BeB₂S₄ (space group I4̄, no. 82)
functional: hybrid DFT (HSE06)
computed band gap Eg: 3.31 eV

diphosphorus trisulfide (space group P2₁/c, no. 14)
functional: r²SCAN+rVV10
volume per atom: 22.8 Å³/atom

AgBi₃ (space group R3̄m, no. 166), (112̄3) slab
functional: r²SCAN+rVV10
remark: perhaps lowered by a distortion
surface energy: 0.57 J m⁻²

SrAu₄Zn (space group P6̄m2, no. 187), (112̄0) slab
functional: DFT (r2SCAN)
surface energy: 0.80 J m⁻²

Ta₂CAs₂ (space group R3̄m, no. 166)
functional: r²SCAN, with independent particles
Im(ñ) of the film at 193 nm: 2.42
real part of the film's complex refractive index at 193 nm: 1.73

W₅B₂C₄ (space group P6₃/mmc, no. 194)
functional: DFT (r2SCAN)
magnetization M: 0.00 μB per atom

Rb₃NaLuTaO₆ (space group C2, no. 5)
functional: r²SCANh
remark: without LO-TO splitting
top zone-centre optical mode: 680 cm-1

CaYAlO4 (space group I4mm)
functional: DFT (r2SCAN)
G: 116 GPa
elastic modulus: 287 GPa

CuPt-ordered InAs₀.₅P₀.₅
functional: hybrid DFT (HSE06)
computed band gap Eg: 0.77 eV

NaBiFeTaO₆ (space group R3, no. 146)
functional: derived from displacements and Berry phases for the dielectric response (r²SCAN+U)
mean infrared-active phonon frequency: 138 cm-1

Ru₄AlGe₃ (space group P4/mmm, no. 123)
functional: DFT (r2SCAN)
mass per unit volume: 9.99 g/cc
E_compound − E_competing phases: 20 meV atom⁻¹
atomization energy per atom: 5.43 eV/atom
N(EF): 0.20 per eV per atom

Si₃As₁₁ (space group Pm, no. 6)
functional: hybrid DFT (HSE06)
computed band gap Eg: 0.92 eV

Na₂BeSi₅ (space group I4̄2d, no. 122)
functional: DFT (r2SCAN)
magnetization M: 0.00 μB per atom

LuBiTeO₆ (space group P2₁2₁2₁, no. 19), temperature: 300
functional: Boltzmann equation in r²SCAN
orientationally averaged κ_lat at 300 K from r2SCAN: 2.21 W/(m·K)
minimum principal component of κph(300 K) from the BTE at the r²SCAN level: 2.10 W/(m·K)
lattice thermal conductivity anisotropy ratio κ_max/κ_min at 300 K (BTE, r2SCAN): 1.09
r2SCAN average phonon linewidth-to-frequency ratio at 300 K: 2.4 %
fractional contribution of intermode tunnelling to κph at T = 300 K from the phonon Boltzmann equation in r2SCAN: 16.35 %

Ag2Mg2CdTe4 (space group P-3m1)
functional: hybrid DFT (HSE06)
computed Eg^dir: 1.57 eV

Sc20Zr7N26 (space group R3m), wavelength: 555, thickness: 200
functional: r²SCAN, for the best-conducting or the mean polarisation
lowest plasmon energy for the most conductive or the average polarisation: 1.97 eV

CuZn₂AlSe₄ (space group I4̄2m, no. 121)
functional: DFT (r2SCAN)
heat of formation: -0.80 eV/atom

Se₅S (space group P2/c, no. 13)
functional: hybrid DFT (HSE06)
computed Eg^dir: 1.67 eV

AgAl₂SbTe₂ (space group I4̄m2, no. 119)
functional: an optimally tuned hybrid (PBE-based)
tuned short-range exact-exchange admixture: 32.6 %
Wannier function spread (tuning orbital): 2.98 Å²

alpha-LaS2 (space group P21/c)
functional: r²SCAN+rVV10
volume per atom: 23.0 Å³/atom
experimental value: LaS2 (Pnma): volume = 22.93 Å³/atom (diffraction)

ScVCoB₆ (space group Pmma, no. 51)
functional: DFT (r2SCAN)
G: 212 GPa
elastic modulus: 499 GPa

ordered Mg₀.₅Hg₀.₅S (space group P4̄m2, no. 115)
functional: DFT (r2SCAN)
volume per atom: 24.2 Å³/atom

Ni₅O₈ (space group R3̄m, no. 166)
functional: r²SCAN+U
G: 75 GPa
elastic modulus: 189 GPa

LiHf₆N₈ (space group Fm3̄m, no. 225), (100) slab
functional: DFT (r2SCAN)
surface energy: 1.35 J m⁻²

In4S3 (space group P42/m)
functional: DFT (r2SCAN)
magnetization M: 0.00 μB per atom

Co₂Pt (space group I4/mmm, no. 139)
functional: DFT (r2SCAN)
magnetization M: 1.47 μB per atom

Hf₂TiTaAl₃ (space group P6mm, no. 183)
functional: DFT (r2SCAN)
G: 106 GPa
elastic modulus: 252 GPa

NdCr₁₉O₄₈ (space group R3, no. 146)
functional: r²SCAN+U
volume per atom: 14.9 Å³/atom

copper germanide (space group Fm3̄m, no. 225), (111) slab
functional: DFT (r2SCAN)
surface energy: 0.87 J m⁻²

LiMoOBr2F3 (space group P-1), (011) surface
functional: r²SCAN+rVV10
remark: perhaps lowered by a distortion
surface energy: 0.14 J m⁻²

HfTa₂ON₄ (space group Cmcm, no. 63)
functional: DFT (r2SCAN)
computed band gap Eg: 2.05 eV

SrTaN₂ (space group R3̄m, no. 166)
functional: DFT (PBEsol)
heat of formation: -1.19 eV/atom